revTPSS run on monoclinic bismuth niobium telluride BiNbTe4 (P21/m) (remark: doubtful: it includes the strain energy of another functional's geometry) finished: formation energy = -0.21 eV per atom
DFT (PBE) run on tetragonal cobalt ruthenium silicide CoRuSi2 (P4mm) finished: volume = 12.4 A^3/atom
DFT (PBEsol) run on CaZn2P2 (P-3m1), -1% uniaxial strain along [0001] finished: lowest Γ-point phonon frequency excluding acoustic modes (imaginary reported as negative) = 93.03 cm^-1
DFT (PBE) run on orthorhombic CoNiCu intermetallic (Fmm2) finished: volume = 11.4 A^3/atom
r2SCAN meta-GGA run on GeSi7 (Pmm2) (remark: without LO-TO splitting) finished: ω_max(Γ) = 510 cm^-1
WC run on delta-Ni2Al3 (P-3m1) (remark: doubtful: it includes the strain energy of another functional's geometry) finished: formation energy = -0.63 eV per atom [observed: formation enthalpy -282.4 kJ/mol (hexagonal, 298 K)]
vdW-DF2 run on monoclinic ordered Sn0.25Ge0.375Si0.375 (Cm), +0.5% uniaxial strain along [100] finished: DOS within ~0.2 eV of E_F = 0.067 states/eV per atom, energy relative to the unstrained structure = 0.216 meV/atom, stress along the uniaxial loading direction (positive for tension) = 0.462 GPa
rVV10 run on MoSTe (R3m) finished: volume = 22.0 A^3/atom
DFT (PBEsol) run on monoclinic Rb2GeS3 (C2/m), +4.5% biaxial strain in the (001) plane, other dimensions held finished: energy relative to the unstrained structure = 10.41 meV/atom, mean biaxial stress (tension positive) = 1.307 GPa
DFT (PBE) run on orthorhombic terbium iron boride Tb2FeB2 (Cmc21) finished: lattice parameter along the a axis = 3.529 Å, unit-cell parameter b = 13.62 Å, c lattice constant = 6.828 Å
DFT (PBEsol) run on monoclinic ordered Sn0.75Ge0.25O (Cm) (remark: doubtful: the cell's symmetry or starting geometry may have kept it from a lower structure) finished: harmonic average of the effective mass of holes over crystal directions = 0.971 m₀
r2SCAN meta-GGA run on ilmenite cadmium metastannate (R-3) finished: volume = 13.1 A^3/atom
DFT-LDA run on monoclinic tin copper oxide SnCuO2 (Cm) finished: calculated band gap = 0.00 eV
PET-MAD-S 1.6 (machine-learned potential) run on orthorhombic Sn5Ge2Si5 (Pmm2) finished: Voigt–Reuss–Hill shear modulus = 32.21 GPa, Hill-averaged Young's modulus = 81.89 GPa, Poisson's ratio (Voigt–Reuss–Hill average) = 0.271, empirical Vickers hardness estimate = 4.863 GPa, aggregate compressional wave velocity V_P = 4.720 km/s, transverse sound velocity v_t of the polycrystalline aggregate = 2.644 km/s
DFT (PBEsol) run on monoclinic ordered Ga1.5Al0.5O3 (Cm), +2% uniaxial strain along [010], other dimensions held finished: electron band mass = 0.26 m₀
DFT (PBE) run on rhombohedral ordered In0.5Ga0.5AlO3 (R3), -0.5% biaxial strain in the (0001) plane finished: volume = 9.9 A^3/atom
DFT (PBE) run on monoclinic ordered Cd0.25Zn0.75S0.25Te0.75 (Pm), +2% biaxial strain in the (001) plane, other dimensions held finished: average nearest-neighbour interatomic distance = 2.592 Å, shortest bond length from Te to its first coordination sphere = 2.677 Å, distance from tellurium to the furthest atom in its first coordination sphere = 2.892 Å
DFT (PBE) run on orthorhombic Pt3Zn5 intermetallic (Pmm2), +1.5% biaxial strain in the (001) plane, other dimensions held finished: average nearest-neighbour interatomic distance = 2.653 Å, shortest bond length from Zn to its first coordination sphere = 2.630 Å, distance from zinc to the furthest atom in its first coordination sphere = 2.944 Å
PET-MAD-S 1.6 (machine-learned potential) run on tetragonal Li2GeWO6 (P4/m) finished: lowest Γ-point phonon frequency excluding acoustic modes (imaginary reported as negative) = -205.0 cm^-1
HSE06 hybrid DFT run on rhombohedral PbSnSeTe (R3m), -1.2% uniaxial strain along [0001] finished: calculated band gap = 0.47 eV
MACE-MPA-0 (machine-learned potential) run on monoclinic ordered Cd0.8Zn0.2Te (Cm), -1.5% biaxial strain in the (001) plane finished: volume = 34.8 A^3/atom
PET-OMat-S (machine-learned potential) run on hexagonal magnesium monosulfide (P63mc) finished: volume = 23.1 A^3/atom [observed: MgS (Fm-3m): volume 17.61 Å³/atom (diffraction)]
DFT (PBEsol) run on trigonal scandium gallium aluminum phosphide ScGa3Al2P6 (P3m1) finished: calculated direct gap E_g,dir = 1.555 eV
DFT-LDA run on Ge3Si (P-4m2), -3% biaxial strain in the (100) plane (remark: without LO-TO splitting) finished: ω_max(Γ) = 422 cm^-1